Calculated properties

* cubic BaSi2, Na dopant on a Ba site (NaBa), substituted fraction x = 1/8: HSE06 hybrid DFT calculated max. energy gap near EF 0.318 eV, calculated gap between the highest occupied and lowest unoccupied levels 0.000 eV; vs expt.: undoped BaSi2 (Pnma): band gap 1.24 eV (diffuse reflectance)
* Nb2Mo2CN3 in P2/m, P dopant on a N site (PN) (site 2 of 3), substituted fraction x = 1/12: HSE06 hybrid DFT ΔE_sub 3.6 eV
* TaSe2 in P-6m2, Pt dopant on a Ta site (PtTa) (site 3 of 3), dopant: Pt, 6.25%: optPBE-vdW (remark: doubtful: the cells may differ in a second way, such as a distortion that only some of them made, so their differences needn't come from the stated change) average DOS within approximately ±0.4 eV of the Fermi level 0.565 states/eV per atom
* IrCo7 in Fm-3m, Cu substituting for Co (next to 12 Co), 1 in 28: HSE03 average DOS within approximately ±0.4 eV of the Fermi level 0.284 states/eV per atom, spin polarization around the Fermi energy -43.64 %, total magnetic moment per cell 57.71 Bohr magnetons, maximum local spin moment 2.101 Bohr magnetons
* Au6Ag in P4/mmm, Ni dopant on an Ag site (NiAg), substituted fraction x = 1/4: r²SCAN+rVV10 ΔE_sub 0.6 eV
* NaBeP in P-6m2, (11-20) surface, 9.1 Å thick film: HSE12s calculated minimum vertical band gap 1.692 eV
* Y2Se3 in Fddd: SG4 (remark: doubtful: it includes the strain energy of another functional's geometry) enthalpy of formation -1.9 eV per atom
* Zr4InC2S in P-6m2, neutral vacant Zr site (VZr) (site 1 of 2), 32-atom host supercell, chemical potentials taken from the elemental phases: r2SCAN meta-GGA ΔEf 4.7 eV